compound & symmetry & system & theory & remark & result & expt. \\
\hline
ZrGeSi2O8 & C2 & - & rigid-ion Morse (force field) & - & shear modulus (Hill average) 12.39 GPa; Young's modulus (Hill average) 16.62 GPa; Poisson's ratio (Hill average) -0.329; longitudinal speed of sound in a polycrystal 2.578 km/s; transverse speed of sound in a polycrystal 2.036 km/s; elastic Debye temperature 255.3 K & - \\
C15 ZrFe$_2$ & Fd$\bar{3}$m, #227 & - & GGA-PBEsol & - & magnetic moment 0.97 μB/atom & net moment 1.05 μB/atom (at 4.2 K) \\
HfF2Cl2 & Cmmm & - & PBE+D3(BJ) & - & volume 26.3 Å³/atom & - \\
Ag (silver) & - & - & SevenNet-l3i5 (machine-learned potential) & - & bulk modulus 93 GPa & bulk modulus 100 GPa (fcc) \\
ordered Sc$_{0.8}$In$_{0.2}$N & Immm, #71 & +0.8% biaxial strain in the (010) plane & GGA-PBE & - & lattice constant a 3.248 Å; lattice constant b 4.522 Å; lattice constant c 16.17 Å; density 5.099 g/cm³; mean distance to the nearest neighbour 2.248 Å; shortest distance from Sc to its first shell of neighbours 2.227 Å & - \\
PtNi3Ge2Si2 & P4mm & -1% biaxial strain in the (001) plane & GGA-PBE & - & density of states within about 0.2 eV of the Fermi level 0.322 states/eV per atom; energy relative to the unstrained cell 2.018 meV/atom; mean in-plane stress, positive in tension -2.451 GPa & - \\
In2TeS & Fmmm & -1% biaxial strain in the (001) plane & GGA-PBEsol & - & computed band gap 0.00 eV & - \\
ScTaO$_4$ (scandium tantalate) & Cmc2$_1$, #36 & - & GGA-PBEsol & doubtful & hole mass (harmonic mean over directions) 1.465 m_e & - \\